Relaxed structures from a DFT study of Ca on Al's site in AlSb (F-43m)

They can include metastable forms and reference structures, such as a clean host or a free molecule. Learned potentials proposed many of the starting structures, and made any amorphous part.

A periodic cell (Al63CaSb64, charge -1), relaxed in r2SCAN+rVV10 with forces of up to 0.10 eV/Å left:
128
Lattice="-12.3163 0 12.3163 0 12.3163 12.3163 -12.3163 12.3163 0" pbc="T T T"
Al -6.142 3.095 3.093
Al -9.227 6.179 3.089
Al -12.334 9.209 3.137
Al -15.431 12.304 3.143
Sb -4.603 4.644 4.636
Sb -7.685 7.723 4.631
Sb -10.767 10.797 4.6
Sb -13.85 13.875 4.612
Al -0.017 6.083 6.079
Al -12.326 12.312 6.139
Al -6.233 12.311 6.083
Al -9.223 3.095 6.175
Al -12.316 6.158 6.171
Al -6.144 6.184 6.172
Al -9.243 9.264 6.159
Al -18.47 12.316 6.163
Al -15.381 15.403 6.167
Sb -7.68 4.644 7.713
Sb -10.775 7.71 7.7
Sb -4.599 7.726 7.717
Sb -13.862 10.784 7.695
Sb -7.686 10.784 7.713
Sb -16.933 13.864 7.699
Sb -10.783 13.853 7.69
Sb -13.854 16.953 7.719
Al -12.323 3.133 9.22
Al -15.396 6.161 9.237
Al -12.318 9.249 9.237
Al -21.49 12.304 9.203
Al -15.393 12.322 9.239
Al -9.235 12.331 9.239
Al -12.305 15.4 9.24
Al -9.232 6.178 9.253
Al -6.11 9.279 9.266
Al -18.465 15.404 9.252
Al -15.366 18.526 9.266
Sb -10.755 4.619 10.786
Sb -13.854 7.707 10.774
Sb -7.68 7.73 10.779
Sb -16.933 10.779 10.769
Sb -10.771 10.787 10.782
Sb -4.542 10.816 10.814
Sb -20.019 13.875 10.782
Sb -13.85 13.866 10.782
Sb -7.687 13.86 10.788
Sb -10.772 16.946 10.786
Sb -16.912 16.954 10.78
Sb -13.821 20.09 10.812
Ca -1.165 11.122 11.154
Al -15.414 3.133 12.31
Al -12.323 6.145 12.308
Al -6.237 6.083 12.3
Al -18.463 6.159 12.317
Al -21.497 9.209 12.299
Al -15.392 9.246 12.314
Al -9.235 9.245 12.329
Al -18.49 12.311 12.303
Al -12.309 12.327 12.323
Al -6.129 12.342 12.344
Al -15.392 15.4 12.328
Al -9.223 15.409 12.329
Al -12.293 18.501 12.34
Al -21.695 15.253 12.378
Al -15.476 21.481 12.536
Sb -23.386 13.587 13.561
Sb -16.942 13.854 13.849
Sb -20.093 16.859 13.816
Sb -13.846 4.62 13.876
Sb -16.932 7.71 13.857
Sb -10.781 7.694 13.851
Sb -20.03 10.798 13.863
Sb -13.85 10.788 13.861
Sb -7.687 10.789 13.862
Sb -10.766 13.867 13.867
Sb -4.595 13.878 13.88
Sb -13.846 16.946 13.861
Sb -7.685 16.951 13.872
Sb -17.05 19.898 13.896
Sb -10.761 20.043 13.872
Sb -13.909 23.051 14.03
Al -21.706 12.402 15.24
Al -24.57 15.253 15.251
Al -15.38 6.177 15.399
Al -12.304 9.245 15.397
Al -18.474 9.264 15.389
Al -15.393 12.331 15.398
Al -9.223 12.329 15.41
Al -18.518 15.378 15.375
Al -12.303 15.409 15.41
Al -21.574 18.429 15.375
Al -15.4 18.454 15.417
Al -18.499 21.542 15.415
Sb -16.919 10.785 16.946
Sb -10.772 10.788 16.945
Sb -20.093 13.822 16.855
Sb -13.845 13.861 16.946
Sb -7.684 13.874 16.949
Sb -23.134 16.859 16.855
Sb -16.964 16.913 16.915
Sb -10.761 16.951 16.948
Sb -20.036 19.979 16.915
Sb -13.854 7.729 16.951
Sb -13.864 19.982 16.966
Sb -16.966 23.078 16.963
Al -21.574 15.378 18.429
Al -15.367 9.279 18.521
Al -12.289 12.342 18.504
Al -15.4 15.414 18.457
Al -18.483 18.462 18.466
Al -21.535 21.543 18.451
Al -15.401 21.544 18.482
Sb -17.04 13.894 19.909
Sb -23.055 19.899 19.9
Sb -10.754 13.878 20.039
Sb -20.035 16.913 19.984
Sb -13.864 16.952 19.996
Sb -16.942 19.998 20.008
Sb -19.987 23.079 19.984
Sb -13.82 10.816 20.09
Al -15.453 12.548 21.496
Al -18.493 15.414 21.548
Al -21.533 18.454 21.548
Al -24.414 21.482 21.474
Al -18.467 21.544 21.548
Sb -22.921 23.053 23.042
Sb -13.867 14.011 23.083
Sb -16.954 16.953 23.085
Sb -19.984 19.983 23.084

A periodic cell (Al63CaSb64, charge -1), relaxed in r2SCAN+rVV10:
128
Lattice="-12.3163 0 12.3163 0 12.3163 12.3163 -12.3163 12.3163 0" pbc="T T T"
Al -6.14 3.095 3.1
Al -9.221 6.175 3.098
Al -12.321 9.184 3.162
Al -15.446 12.31 3.165
Sb -4.601 4.644 4.642
Sb -7.68 7.722 4.638
Sb -10.766 10.791 4.611
Sb -13.851 13.874 4.619
Al -0.014 6.08 6.078
Al -12.33 12.306 6.147
Al -6.24 12.315 6.079
Al -9.219 3.096 6.179
Al -12.314 6.155 6.171
Al -6.137 6.187 6.181
Al -9.237 9.261 6.169
Al -18.471 12.315 6.166
Al -15.38 15.405 6.176
Sb -7.676 4.644 7.717
Sb -10.776 7.706 7.703
Sb -4.592 7.731 7.726
Sb -13.864 10.773 7.7
Sb -7.682 10.785 7.719
Sb -16.932 13.86 7.703
Sb -10.785 13.852 7.691
Sb -13.852 16.956 7.725
Al -12.314 3.153 9.199
Al -12.319 9.242 9.243
Al -21.473 12.311 9.19
Al -15.394 12.316 9.242
Al -9.235 12.33 9.241
Al -12.304 15.399 9.243
Al -6.181 15.407 9.226
Al -9.226 18.454 9.226
Al -9.227 6.181 9.255
Al -6.102 9.285 9.276
Al -18.458 15.406 9.255
Al -15.357 18.534 9.278
Sb -10.755 4.623 10.784
Sb -13.863 7.699 10.774
Sb -7.676 7.731 10.783
Sb -16.936 10.772 10.771
Sb -10.772 10.785 10.784
Sb -4.53 10.823 10.825
Sb -20.014 13.874 10.782
Sb -13.85 13.863 10.784
Sb -7.689 13.859 10.79
Sb -10.771 16.943 10.79
Sb -16.909 16.957 10.783
Sb -13.812 20.104 10.825
Ca -0.991 11.31 11.337
Al -15.438 3.154 12.319
Al -12.328 6.145 12.307
Al -6.241 6.077 12.307
Al -18.467 6.157 12.319
Al -21.478 9.186 12.313
Al -15.393 9.242 12.317
Al -9.235 9.245 12.331
Al -18.488 12.307 12.305
Al -12.309 12.325 12.326
Al -6.131 12.341 12.345
Al -15.391 15.399 12.33
Al -9.222 15.408 12.332
Al -12.293 18.497 12.342
Al -21.709 15.239 12.365
Al -15.463 21.489 12.511
Sb -23.407 13.568 13.543
Sb -10.785 7.693 13.85
Sb -16.943 13.852 13.849
Sb -20.11 16.846 13.811
Sb -13.852 4.624 13.878
Sb -16.935 7.706 13.859
Sb -20.026 10.791 13.866
Sb -13.852 10.785 13.863
Sb -7.689 10.789 13.864
Sb -10.766 13.866 13.868
Sb -4.596 13.877 13.883
Sb -13.844 16.942 13.864
Sb -7.684 16.948 13.877
Sb -17.044 19.904 13.882
Sb -10.758 20.033 13.878
Sb -13.956 22.993 14.104
Al -21.721 12.385 15.229
Al -24.586 15.24 15.24
Al -9.265 6.108 15.371
Al -15.381 6.181 15.406
Al -12.304 9.245 15.399
Al -18.469 9.261 15.396
Al -15.394 12.33 15.399
Al -9.223 12.33 15.413
Al -18.527 15.373 15.371
Al -12.302 15.407 15.413
Al -15.406 18.452 15.412
Al -18.499 21.537 15.41
Sb -20.108 13.815 16.843
Sb -23.143 16.848 16.843
Sb -10.772 10.789 16.946
Sb -13.845 13.859 16.946
Sb -16.971 16.908 16.91
Sb -20.042 19.976 16.911
Sb -13.853 7.731 16.956
Sb -16.918 10.785 16.951
Sb -7.683 13.874 16.952
Sb -10.758 16.947 16.951
Sb -13.868 19.968 16.974
Sb -16.977 23.075 16.97
Al -21.581 15.374 18.422
Al -15.36 9.286 18.53
Al -12.291 12.34 18.504
Al -15.408 15.407 18.456
Al -18.489 18.457 18.462
Al -21.543 21.536 18.453
Al -15.403 21.54 18.481
Sb -17.039 13.88 19.913
Sb -23.074 19.907 19.908
Sb -10.753 13.877 20.037
Sb -20.043 16.909 19.98
Sb -13.868 16.957 19.983
Sb -16.948 19.996 20.005
Sb -19.985 23.075 19.976
Sb -13.813 10.824 20.104
Al -15.451 12.516 21.501
Al -15.402 18.472 21.549
Al -24.445 21.493 21.49
Al -18.472 21.54 21.548
Sb -13.934 14.087 23.017
Sb -22.854 22.999 22.999
Sb -16.971 16.958 23.081
Sb -19.982 19.969 23.083

A periodic cell (Al26CaSb27, charge -1), relaxed in r2SCAN+rVV10 with forces of up to 0.24 eV/Å left:
54
Lattice="9.2372 0 -9.2372 0 9.2372 -9.2372 9.2372 9.2372 0" pbc="T T T"
Al 15.375 15.391 -18.44
Sb 10.781 10.862 -16.92
Sb 13.834 13.855 -16.946
Sb 16.793 16.832 -16.782
Al 9.234 6.176 -15.392
Al 12.274 9.307 -15.449
Al 15.395 12.335 -15.401
Al 12.323 15.398 -15.382
Sb 10.786 7.728 -13.876
Sb 13.807 10.794 -13.916
Sb 10.757 13.855 -13.874
Sb 16.938 13.903 -13.889
Sb 13.85 16.97 -13.854
Sb 7.7 10.802 -13.845
Al 9.226 3.177 -12.375
Al 15.333 9.295 -12.384
Al 6.158 6.18 -12.323
Al 12.324 6.195 -12.319
Al 3.099 9.245 -12.322
Al 9.244 9.246 -12.321
Al 6.168 12.341 -12.298
Al 12.311 12.328 -12.331
Al 9.26 15.396 -12.337
Sb 16.7 11.047 -11.014
Sb 10.921 16.821 -10.902
Sb 10.787 4.645 -10.784
Sb 7.705 7.71 -10.775
Sb 13.878 7.724 -10.778
Sb 4.616 10.803 -10.77
Sb 10.789 10.783 -10.773
Sb 7.71 13.889 -10.76
Sb 13.83 13.891 -10.787
Ca 18.286 9.24 -9.42
Al 12.303 3.093 -9.214
Al 6.098 3.173 -9.247
Al 3.093 6.155 -9.249
Al 9.244 6.168 -9.232
Al 6.156 9.249 -9.239
Al 12.335 9.246 -9.229
Al 9.249 12.327 -9.237
Sb 7.688 4.644 -7.691
Sb 4.599 7.723 -7.704
Sb 10.785 7.712 -7.689
Sb 7.705 10.789 -7.699
Sb 13.867 10.804 -7.695
Sb 10.78 13.876 -7.697
Al 3.074 3.088 -6.152
Al 9.248 3.094 -6.163
Al 6.152 6.195 -6.159
Al 6.138 0.018 -6.125
Al 9.242 9.252 -6.148
Sb 4.622 4.636 -4.617
Sb 7.693 7.724 -4.607
Sb 10.773 10.797 -4.599

A periodic cell (Al63CaSb64, charge -1), relaxed in r2SCAN+rVV10 with forces of up to 0.10 eV/Å left:
128
Lattice="-12.3163 0 12.3163 0 12.3163 12.3163 -12.3163 12.3163 0" pbc="T T T"
Al -6.153 3.084 3.076
Al -9.244 6.173 3.075
Sb -4.619 4.633 4.619
Sb -7.701 7.713 4.619
Sb -10.785 10.789 4.604
Sb -13.862 13.868 4.606
Al -0.013 6.153 6.142
Al -12.325 12.325 6.145
Al -9.244 3.084 6.166
Al -3.078 3.084 6.155
Al -12.32 6.169 6.151
Al -6.159 6.171 6.16
Al -9.248 9.256 6.152
Sb -7.7 4.631 7.701
Sb -10.781 7.711 7.691
Sb -4.619 7.714 7.701
Sb -13.864 10.786 7.689
Sb -7.704 10.788 7.695
Sb -16.942 13.868 7.693
Sb -10.786 13.865 7.691
Sb -13.865 16.945 7.7
Al -6.165 3.082 9.242
Al -9.248 6.169 9.238
Al -3.075 6.178 9.246
Al -12.322 9.248 9.23
Al -6.155 9.259 9.242
Al -15.406 12.321 9.229
Al -9.241 12.331 9.234
Al -12.32 15.405 9.235
Al -9.246 18.475 9.228
Sb -10.786 4.625 10.77
Sb -13.864 7.709 10.768
Sb -7.704 7.714 10.77
Sb -16.946 10.784 10.769
Sb -10.782 10.791 10.773
Sb -4.607 10.793 10.782
Sb -20.031 13.863 10.772
Sb -13.864 13.862 10.771
Sb -7.7 13.866 10.78
Sb -16.938 16.946 10.772
Sb -10.784 16.945 10.78
Sb -13.853 20.038 10.783
Ca -0.078 12.289 12.241
Al -9.236 3.101 12.331
Al -12.328 6.162 12.308
Al -6.177 6.156 12.307
Al -15.406 9.244 12.309
Al -9.242 9.249 12.316
Al -18.491 12.32 12.308
Al -12.322 12.327 12.315
Al -6.153 12.327 12.318
Al -15.403 15.402 12.315
Al -9.238 15.408 12.319
Al -12.322 18.487 12.318
Al -6.17 18.483 12.312
Al -15.433 21.528 12.348
Sb -13.865 4.623 13.849
Sb -10.79 7.709 13.847
Sb -20.03 10.783 13.848
Sb -16.946 13.86 13.847
Sb -20.015 16.955 13.843
Sb -16.945 7.708 13.851
Sb -13.865 10.787 13.85
Sb -7.703 10.791 13.854
Sb -10.781 13.867 13.857
Sb -4.609 13.865 13.855
Sb -23.007 13.964 13.942
Sb -13.863 16.945 13.855
Sb -7.699 16.947 13.862
Sb -16.977 19.988 13.851
Sb -10.784 20.03 13.853
Sb -14.018 22.947 14.025
Al -12.303 3.099 15.397
Al -15.398 6.168 15.385
Al -9.251 6.162 15.385
Al -12.325 9.246 15.392
Al -6.171 9.238 15.392
Al -18.483 9.251 15.385
Al -21.556 12.344 15.391
Al -15.403 12.328 15.393
Al -9.24 12.326 15.399
Al -18.491 15.399 15.383
Al -12.32 15.408 15.399
Al -15.409 18.478 15.393
Al -12.339 21.526 15.428
Al -15.436 24.619 15.434
Sb -13.868 7.711 16.931
Sb -16.941 10.784 16.929
Sb -10.787 10.788 16.931
Sb -20.023 13.86 16.928
Sb -13.858 13.864 16.935
Sb -7.7 13.871 16.936
Sb -16.951 16.935 16.923
Sb -10.774 16.947 16.936
Sb -23.109 16.953 16.936
Sb -20.029 20.015 16.925
Sb -13.863 19.994 16.952
Sb -16.969 23.094 16.957
Al -18.501 12.325 18.448
Al -9.248 9.237 18.464
Al -15.393 9.258 18.48
Al -12.319 12.326 18.48
Al -6.165 12.321 18.473
Al -21.567 15.4 18.46
Al -15.408 15.402 18.467
Al -18.487 18.474 18.466
Al -15.402 21.554 18.471
Sb -13.852 10.789 20.027
Sb -16.982 13.861 19.967
Sb -10.781 13.862 20.025
Sb -20.028 16.934 20.003
Sb -13.866 16.972 19.976
Sb -23.102 19.985 19.974
Sb -16.947 20.017 20.004
Sb -19.999 23.092 19.982
Al -15.443 12.352 21.505
Al -18.483 15.4 21.544
Al -12.341 15.448 21.507
Al -15.404 18.482 21.545
Al -24.603 21.525 21.519
Al -18.482 21.553 21.547
Al -21.521 24.616 21.516
Sb -14.049 14.061 22.9
Sb -22.928 22.944 22.936
Sb -16.974 16.972 23.083
Sb -20.001 19.993 23.085
Al -15.443 15.448 24.608
Al -21.525 21.522 24.612

A periodic cell (Al63CaSb64, atomic moments summing to 0.5 μB), relaxed in r2SCAN+rVV10:
128
Lattice="-12.3163 0 12.3163 0 12.3163 12.3163 -12.3163 12.3163 0" pbc="T T T"
Al -6.168 3.095 3.076
Al -9.241 6.18 3.075
Al -3.175 0.073 3.167
Al -12.323 9.183 3.171
Sb -4.622 4.629 4.617
Sb -7.697 7.71 4.616
Sb -10.769 10.786 4.623
Sb -13.851 13.873 4.637
Al -9.238 3.095 6.148
Al -0.008 6.111 6.106
Al -6.171 12.285 6.144
Al -9.24 15.378 6.147
Al -6.162 0.031 6.152
Al -3.08 3.096 6.165
Al -6.159 6.167 6.157
Al -15.397 9.231 6.17
Al -9.251 9.227 6.165
Al -12.326 12.306 6.162
Sb -7.696 4.628 7.695
Sb -10.787 7.682 7.701
Sb -4.618 7.709 7.696
Sb -13.859 10.77 7.708
Sb -7.71 10.763 7.702
Sb -16.932 13.866 7.698
Sb -10.791 13.856 7.695
Sb -13.86 16.949 7.703
Al -9.145 0.074 9.141
Al -6.148 3.096 9.235
Al -9.251 6.144 9.241
Al -3.071 6.187 9.243
Al -18.459 9.23 9.234
Al -12.321 9.222 9.243
Al -6.163 9.236 9.246
Al -15.393 12.323 9.237
Al -9.249 12.315 9.233
Al -12.32 15.404 9.235
Al -6.161 15.375 9.222
Sb -10.777 4.588 10.772
Sb -13.854 7.673 10.776
Sb -7.711 7.688 10.771
Sb -16.923 10.771 10.772
Sb -10.783 10.77 10.774
Sb -4.622 10.793 10.767
Sb -19.993 13.875 10.781
Sb -13.854 13.864 10.778
Sb -7.711 13.856 10.773
Sb -16.928 16.95 10.772
Sb -10.779 16.948 10.772
Sb -13.843 20.054 10.787
Al -12.319 6.122 12.312
Al -6.208 6.112 12.306
Al -21.461 9.183 12.309
Al -15.387 9.224 12.309
Al -9.249 9.223 12.314
Al -3.17 9.189 12.326
Al -18.468 12.307 12.305
Al -12.317 12.316 12.312
Al -6.171 12.313 12.314
Al -21.586 15.355 12.342
Al -15.394 15.406 12.312
Al -9.24 15.405 12.312
Al -6.124 18.43 12.31
Al -12.316 18.488 12.313
Ca -12.342 24.102 12.291
Sb -16.927 7.683 13.844
Sb -10.784 7.674 13.846
Sb -13.854 10.772 13.847
Sb -7.713 10.773 13.849
Sb -23.107 13.817 13.84
Sb -16.931 13.854 13.841
Sb -10.78 13.864 13.848
Sb -4.642 13.876 13.842
Sb -10.785 20.046 13.847
Sb -13.859 4.588 13.852
Sb -20.006 10.785 13.861
Sb -20.038 16.895 13.85
Sb -13.856 16.949 13.852
Sb -7.706 16.947 13.855
Sb -17.005 19.946 13.856
Sb -14.202 22.826 14.207
Al -15.388 6.145 15.381
Al -18.464 9.229 15.379
Al -12.316 9.223 15.381
Al -6.18 9.228 15.385
Al -15.395 12.313 15.383
Al -9.244 12.32 15.388
Al -21.559 12.355 15.387
Al -24.607 15.354 15.361
Al -18.481 15.376 15.39
Al -12.317 15.403 15.39
Al -21.561 18.45 15.383
Al -15.409 18.466 15.399
Sb -13.858 7.689 16.92
Sb -16.928 10.764 16.922
Sb -10.781 10.771 16.918
Sb -20.005 13.837 16.942
Sb -13.854 13.853 16.921
Sb -7.707 13.866 16.924
Sb -23.097 16.896 16.905
Sb -16.943 16.915 16.93
Sb -10.776 16.945 16.925
Sb -20.022 19.991 16.924
Sb -13.868 19.948 16.995
Sb -16.982 23.072 16.97
Al -15.385 9.236 18.468
Al -9.243 9.227 18.451
Al -12.314 12.311 18.461
Al -15.406 15.374 18.469
Al -12.321 18.428 18.507
Al -18.477 18.461 18.47
Sb -23.091 19.947 19.94
Sb -13.862 10.791 20.009
Sb -16.966 13.832 19.981
Sb -10.788 13.875 19.989
Sb -20.018 16.916 20.004
Sb -13.863 16.898 20.019
Sb -16.931 19.992 20.015
Sb -19.977 23.072 19.966
Al -12.302 9.189 21.462
Al -15.403 12.364 21.542
Al -21.549 18.468 21.537
Al -12.347 15.368 21.568
Al -15.393 18.447 21.554
Sb -22.741 22.829 22.747
Sb -13.874 13.851 23.072
Sb -16.93 16.9 23.083
Sb -19.953 19.949 23.079
Al -15.379 15.369 24.598

A periodic cell (Al63CaSb64, atomic moments summing to 0.5 μB), relaxed in r2SCAN+rVV10:
128
Lattice="-12.3163 0 12.3163 0 12.3163 12.3163 -12.3163 12.3163 0" pbc="T T T"
Al -6.172 3.098 3.077
Al -3.075 6.145 3.071
Al -9.245 6.182 3.073
Al -3.168 0.068 3.157
Al -12.337 9.195 3.16
Sb -4.625 4.627 4.621
Sb -7.702 7.709 4.619
Sb -10.777 10.791 4.62
Sb -13.852 13.874 4.633
Al -6.154 0.034 6.147
Al -9.238 3.099 6.146
Al -0.006 6.111 6.113
Al -3.078 3.096 6.163
Al -12.317 6.124 6.192
Al -6.162 6.167 6.158
Al -15.397 9.23 6.17
Al -9.254 9.238 6.162
Al -12.33 12.31 6.163
Al -6.166 12.287 6.152
Al -9.239 15.377 6.15
Sb -7.701 4.631 7.698
Sb -10.784 7.692 7.705
Sb -4.623 7.71 7.698
Sb -13.863 10.771 7.709
Sb -7.714 10.77 7.706
Sb -16.931 13.87 7.699
Sb -10.79 13.855 7.697
Sb -13.86 16.946 7.705
Al -9.142 0.088 9.137
Al -6.149 3.1 9.235
Al -9.253 6.149 9.245
Al -3.074 6.185 9.241
Al -18.466 9.233 9.234
Al -12.324 9.226 9.246
Al -6.169 9.239 9.246
Al -15.401 12.319 9.238
Al -9.253 12.317 9.24
Al -12.321 15.401 9.238
Al -6.163 15.377 9.226
Sb -10.782 4.592 10.773
Sb -13.859 7.678 10.779
Sb -7.713 7.692 10.776
Sb -16.929 10.767 10.775
Sb -10.79 10.775 10.781
Sb -4.626 10.79 10.77
Sb -19.994 13.884 10.786
Sb -13.864 13.863 10.776
Sb -7.71 13.856 10.777
Sb -10.785 16.947 10.777
Sb -16.929 16.951 10.774
Sb -13.852 20.052 10.788
Al -12.322 6.128 12.314
Al -6.205 6.119 12.309
Al -21.458 9.181 12.318
Al -15.395 9.222 12.315
Al -9.253 9.229 12.316
Al -3.17 9.191 12.332
Al -18.471 12.31 12.307
Al -12.328 12.318 12.317
Al -6.172 12.313 12.318
Al -21.587 15.367 12.347
Al -15.398 15.406 12.315
Al -9.246 15.402 12.314
Al -6.12 18.426 12.315
Al -12.32 18.489 12.315
Ca -12.292 24.105 12.253
Sb -10.79 7.683 13.848
Sb -23.106 13.828 13.841
Sb -16.939 13.86 13.846
Sb -4.647 13.877 13.846
Sb -10.79 20.048 13.849
Sb -13.861 4.593 13.855
Sb -16.933 7.683 13.853
Sb -20.01 10.792 13.866
Sb -13.865 10.773 13.853
Sb -7.713 10.772 13.852
Sb -10.786 13.863 13.852
Sb -20.037 16.908 13.854
Sb -13.859 16.949 13.854
Sb -7.712 16.947 13.853
Sb -17.003 19.949 13.86
Sb -14.172 22.862 14.165
Al -9.251 6.141 15.387
Al -18.47 9.232 15.385
Al -12.323 9.227 15.386
Al -6.178 9.229 15.389
Al -15.399 12.322 15.389
Al -9.245 12.32 15.389
Al -21.565 12.362 15.39
Al -24.61 15.359 15.363
Al -18.489 15.381 15.395
Al -12.32 15.405 15.393
Al -15.41 18.468 15.402
Sb -13.858 7.687 16.927
Sb -16.929 10.767 16.925
Sb -10.785 10.776 16.921
Sb -20.004 13.835 16.947
Sb -13.86 13.863 16.929
Sb -7.708 13.868 16.925
Sb -23.097 16.898 16.911
Sb -16.947 16.919 16.931
Sb -10.78 16.95 16.926
Sb -20.025 19.997 16.928
Sb -13.866 19.954 16.99
Sb -16.974 23.075 16.964
Al -15.387 9.235 18.47
Al -9.243 9.236 18.455
Al -12.318 12.317 18.463
Al -15.41 15.384 18.477
Al -18.481 18.464 18.472
Sb -23.089 19.947 19.941
Sb -13.865 10.795 20.01
Sb -16.961 13.835 19.99
Sb -10.792 13.884 19.989
Sb -20.02 16.918 20.007
Sb -13.864 16.911 20.019
Sb -16.936 19.996 20.015
Sb -19.973 23.084 19.964
Al -12.315 9.184 21.459
Al -21.551 18.467 21.544
Al -15.403 12.365 21.553
Al -12.355 15.376 21.569
Al -15.397 18.455 21.556
Sb -22.714 22.801 22.716
Sb -13.87 13.855 23.08
Sb -16.926 16.898 23.084
Sb -19.951 19.946 23.084
Al -15.381 15.368 24.607

A periodic cell (Al26CaSb27, atomic moments summing to 0.5 μB), relaxed in r2SCAN+rVV10 with forces of up to 0.17 eV/Å left:
54
Lattice="9.2372 0 -9.2372 0 9.2372 -9.2372 9.2372 9.2372 0" pbc="T T T"
Al 12.195 12.193 -18.444
Sb 10.605 10.554 -17.108
Sb 13.754 13.751 -16.954
Sb 16.537 16.7 -16.509
Al 12.241 9.274 -15.47
Al 9.268 12.194 -15.517
Al 15.369 12.309 -15.387
Al 9.219 6.14 -15.287
Sb 10.754 13.753 -13.957
Sb 13.805 10.745 -13.906
Sb 13.841 16.923 -13.871
Sb 10.776 7.727 -13.833
Sb 7.701 10.85 -13.813
Sb 16.927 13.799 -13.808
Al 6.168 6.157 -12.305
Al 12.3 6.18 -12.279
Al 9.222 9.258 -12.306
Al 15.38 9.307 -12.332
Al 12.322 12.311 -12.344
Al 18.449 12.292 -12.27
Sb 11.188 16.71 -11.164
Sb 10.771 4.604 -10.761
Sb 7.7 7.707 -10.772
Sb 13.854 7.74 -10.767
Sb 4.663 10.849 -10.771
Sb 10.768 10.809 -10.777
Sb 16.922 10.771 -10.788
Sb 13.898 13.803 -10.785
Sb 7.737 13.979 -10.736
Ca 9.017 17.686 -9.442
Al 3.184 6.145 -9.255
Al 15.439 12.295 -9.265
Al 15.271 6.126 -9.182
Al 9.236 6.155 -9.238
Al 6.169 9.259 -9.247
Al 12.303 9.266 -9.23
Al 9.239 12.358 -9.236
Sb 7.713 4.603 -7.703
Sb 4.64 7.727 -7.695
Sb 10.771 7.713 -7.704
Sb 7.702 10.81 -7.705
Sb 13.814 10.856 -7.711
Sb 10.748 13.961 -7.727
Al 3.064 3.185 -6.174
Al 12.286 6.131 -6.187
Al 6.197 6.181 -6.174
Al 9.247 9.267 -6.17
Al 6.058 0.167 -6.066
Sb 10.768 10.854 -4.658
Sb 4.622 4.693 -4.617
Sb 7.71 7.741 -4.62
Al 3.171 0.163 -3.175
Al 9.293 6.128 -3.201
Al 6.18 3.195 -3.056

A periodic cell (Al26CaSb27, charge +1), relaxed in HSE06:
54
Lattice="9.2372 0 -9.2372 0 9.2372 -9.2372 9.2372 9.2372 0" pbc="T T T"
Al 12.184 12.176 -18.451
Sb 10.605 10.508 -17.116
Sb 13.761 13.729 -16.961
Sb 16.355 16.787 -16.363
Al 9.266 12.171 -15.534
Al 12.272 9.308 -15.448
Al 15.371 12.31 -15.377
Al 9.145 6.207 -15.211
Sb 10.756 13.727 -13.962
Sb 13.855 10.736 -13.865
Sb 13.85 16.785 -13.864
Sb 10.779 7.769 -13.822
Sb 16.95 13.733 -13.768
Sb 7.716 10.914 -13.744
Al 12.339 12.309 -12.352
Al 6.228 6.094 -12.252
Al 12.275 6.188 -12.279
Al 9.232 9.276 -12.275
Al 15.437 9.306 -12.282
Al 18.444 12.182 -12.199
Sb 11.358 16.782 -11.369
Sb 10.768 4.573 -10.776
Sb 7.722 7.703 -10.76
Sb 13.819 7.766 -10.781
Sb 4.741 10.917 -10.755
Sb 10.76 10.861 -10.765
Sb 13.948 13.73 -10.771
Sb 7.778 14.122 -10.704
Sb 17.097 10.522 -10.623
Al 3.269 6.204 -9.335
Al 15.519 12.182 -9.275
Ca 9.224 17.289 -9.262
Al 9.236 6.108 -9.244
Al 15.21 6.196 -9.156
Al 6.21 9.274 -9.245
Al 12.27 9.275 -9.238
Al 9.242 12.427 -9.239
Sb 10.698 14.136 -7.782
Sb 7.705 4.57 -7.711
Sb 10.752 7.702 -7.73
Sb 4.659 7.767 -7.702
Sb 7.72 10.861 -7.718
Sb 13.733 10.922 -7.726
Al 3.022 3.328 -6.22
Al 12.243 6.087 -6.24
Al 6.204 6.188 -6.206
Al 9.246 9.273 -6.208
Al 5.971 0.367 -5.984
Sb 7.702 7.764 -4.66
Sb 10.759 10.917 -4.744
Sb 4.621 4.747 -4.624
Al 3.264 0.369 -3.263
Al 9.328 6.193 -3.274
Al 6.213 3.32 -3.029

A periodic cell (Al26CaSb27, net moment 1 μB), relaxed in HSE06:
54
Lattice="9.2372 0 -9.2372 0 9.2372 -9.2372 9.2372 9.2372 0" pbc="T T T"
Al 12.229 12.25 -18.45
Sb 10.685 10.66 -17.035
Sb 13.774 13.787 -16.947
Sb 16.518 16.702 -16.522
Al 9.269 12.248 -15.49
Al 12.284 9.306 -15.436
Al 15.377 12.329 -15.386
Al 9.203 6.144 -15.275
Sb 13.851 10.765 -13.867
Sb 10.772 13.787 -13.945
Sb 13.854 16.933 -13.864
Sb 10.775 7.747 -13.849
Sb 7.714 10.862 -13.814
Sb 16.937 13.793 -13.787
Al 6.177 6.16 -12.302
Al 12.296 6.192 -12.301
Al 9.231 9.268 -12.304
Al 15.419 9.309 -12.298
Al 12.332 12.329 -12.342
Al 18.444 12.26 -12.244
Sb 11.201 16.698 -11.204
Sb 10.775 4.617 -10.78
Sb 7.706 7.715 -10.774
Sb 13.845 7.747 -10.779
Sb 10.773 10.828 -10.779
Sb 4.669 10.865 -10.766
Sb 13.931 13.791 -10.781
Sb 17.009 10.685 -10.707
Sb 7.735 13.984 -10.746
Al 3.207 6.143 -9.275
Al 15.474 12.261 -9.272
Ca 9.213 17.687 -9.273
Al 15.269 6.139 -9.208
Al 9.238 6.151 -9.244
Al 6.178 9.269 -9.249
Al 12.3 9.271 -9.236
Al 9.24 12.371 -9.241
Sb 7.702 4.616 -7.705
Sb 4.635 7.747 -7.705
Sb 10.768 7.718 -7.714
Sb 7.704 10.828 -7.706
Sb 13.809 10.866 -7.719
Sb 10.743 13.986 -7.738
Al 3.056 3.2 -6.187
Al 6.183 6.191 -6.183
Al 12.295 6.158 -6.187
Al 9.247 9.27 -6.18
Al 6.066 0.19 -6.072
Sb 10.763 10.865 -4.669
Sb 4.62 4.695 -4.624
Sb 7.704 7.747 -4.635
Al 3.174 0.191 -3.176
Al 9.275 6.138 -3.213
Al 6.183 3.2 -3.061
